First-principles data

Within r2SCAN+U, triclinic Cu8MnTa10F60 in P-1 is found to have a bulk modulus of 5 GPa.

rhombohedral MgFeCu2 in R3m was studied in DFT (r2SCAN), where its density equals 6.16 g/cm3, its energy above the convex hull of competing phases equals 161 meV atom⁻¹, its crystal binding energy relative to isolated atoms equals 3.47 eV atom⁻¹ and its Fermi-level density of states equals 0.52 per eV per atom.

As measured, NaCoF3 (Pnma) has a volume of 11.83 Å³/atom (293 K, diffraction). NaCoF3 in Cmcm was studied in r2SCAN+U, where its cell volume per atom equals 11.4 Å3/atom.

monoclinic Ni4Bi2S in C2/m was studied in r2SCAN+rVV10, where its formation energy equals -0.13 eV atom⁻¹.

hexagonal Hf3Ta3Sn5 in P6_3/mmc was studied in the learned potential PET-MAD, at its own relaxed structure and not DFT's, where its volume V after geometry optimisation with a machine-learned force field equals 20.74 Å3/atom, its ML-potential energy of formation for structures optimised with the same potential equals -0.283 eV atom⁻¹ and its machine-learned force field energy above the hull of competing phases at MLFF-optimised geometries equals -30 meV atom⁻¹.

Within DFT (r2SCAN), orthorhombic PdF4 in Fdd2 is found to have a total magnetic moment per atom of 0.00 μB/atom.

Within r2SCAN+rVV10, monoclinic CuNbCO5 in P2_1/c is found to have a calculated E_g of 1.42 eV.

Within r2SCAN+U, CuCoScF7 in Cmc21 is found to have a total magnetic moment per atom of 0.00 μB/atom.